[r²SCAN] Sc4Ge2AsSe (space group #166): theoretical VBM–CBM gap = 0.00 eV
[r²SCAN] Cu2MgAl3PS5 (space group #160): magnetic moment per atom = 0.00 μB per atom
[PET-MAD, on structures that it relaxed and DFT didn't] Mn2RuIr3 (space group P4/mmm), (103) surface (remark: on (103), next to Ir and Mn): dissociation barrier of adsorbed N2 (MLIP, on MLIP-relaxed structures) = 0.67 eV, energy of the N2 dissociation transition state, optimised and evaluated with a machine-learned interatomic potential = -0.18 eV, MLIP energy of adjacent coadsorbed N2 fragments (MLIP-relaxed structures) = -2.33 eV
[r²SCAN] Ag4(SO4)Te (space group #198): density ρ = 6.51 g/cm³, cohesive energy = 3.56 eV/atom
[HSE] SiO2 (space group #19): theoretical smallest valence-to-conduction band separation at the same k-point = 7.50 eV; vs expt.: SiO2 (P42/mnm): optical gap 8.75 eV (single crystal, 290 K, optical absorption threshold)
[r2SCAN+rVV10] LaCuTe2 (space group P3m1): cell volume per atom = 30.3 Å³/atom
[r2SCAN with spin-orbit coupling] CuZn2GaTe4 (space group #121): energy separation between the valence-band maximum and the split-off band in r2SCAN = 0.621 eV, r²SCAN spin-splitting energy ΔE at the VBM = 0.000 meV, r²SCAN linear spin-splitting constant α_VBM = 0.08 eV Å, Rashba character of the spin texture around the valence band maximum in r²SCAN = 0.00 %, uniaxial share of the spin texture around the valence band maximum, calculated with r2SCAN = 50 %
[r2SCAN+U] MgVO2 (space group I41/amd): density ρ = 4.58 g/cm³
[r2SCAN+rVV10] KHf12B16Bi7 (space group #156): rigidity modulus = 40 GPa, Young's modulus E = 98 GPa
[r2SCAN+U] NiV2O6 (space group C2/m): density ρ = 3.66 g/cm³, energy relative to the most stable decomposition products = 14 meV per atom
[G0W0 with spin-orbit coupling] K3BiO (space group Cm): theoretical VBM–CBM gap = 1.24 eV
[the study of adsorption in HSE06 (starting from r2SCAN's structures)] (1 1 0) Sn6SiO8 surface (space group #216) (remark: at this coverage): ΔE_ads(OH) at the HSE06 level = 0.72 eV
[r²SCAN] Ba2TiO4 (space group #139): magnetic moment per atom = 0.00 μB per atom
[r²SCAN] (1 0 0) VW surface (space group #221): specific surface energy = 3.74 J/m^2
[r2SCAN+rVV10] K2PbCdSe4 (space group #121): formation enthalpy = -0.89 eV/atom
[r²SCAN] SrCu9In2 (space group #127): density ρ = 8.21 g/cm³, energy relative to the most stable decomposition products = 64 meV per atom, cohesive energy = 3.56 eV/atom, DOS at E_F = 0.36 per eV per atom
[r²SCAN] BaAs (space group #189): formation enthalpy = -1.30 eV/atom
[r2SCANh] Cu16Zn8HfGe7S32 (space group #81): theoretical VBM–CBM gap = 1.86 eV
[HSE] double perovskite LiBa2ReO6 (space group Fm-3m): theoretical smallest valence-to-conduction band separation at the same k-point = 3.30 eV
[r2SCAN+D4] Sb4Te3 (space group #166): formation enthalpy = -0.09 eV/atom
[RPBE] (1 0 1) TbNiSn surface (space group #62): C adsorption energy (RPBE) = 2.25 eV
[r2SCAN+rVV10] SnSb3S3Br5 (space group P1), (10-2) surface: specific surface energy = 0.23 J/m^2
[DD-r2SCANH with spin-orbit coupling] Si39BC39As (space group #1): theoretical VBM–CBM gap = 3.24 eV
[HSE] lithium niobite (LiNbO2): magnetic moment per atom = 0.00 μB per atom
[HSE06+D3] YClF2 (space group #63): cell volume per atom = 19.4 Å³/atom
[GGA-PBEsol] Zr5In2C3H2 (space group #156): magnetic moment per atom = 0.00 μB per atom
[r²SCAN] MgZnO2 (space group I41/amd), (001) surface: specific surface energy = 0.94 J/m^2
[r²SCAN] Ca5EuMn2N6 (space group Pm): formation enthalpy = -1.03 eV/atom
[the study of doping limits (r2SCAN, against HSE06's band edges)] Ga4GeSb2Te (space group #121): n-type doping limit below the CBM = 0.46 eV, E_pin(p-type) − E_VBM = -0.04 eV
[HSE] HgCdIn6Ge6Sb2O28 (space group #12): theoretical VBM–CBM gap = 2.71 eV
[r²SCAN] LiLaCo2O5 (space group #11): theoretical VBM–CBM gap = 1.81 eV
[r²SCAN] (1 0 4) Be4GeN4 surface (space group #137): specific surface energy = 2.06 J/m^2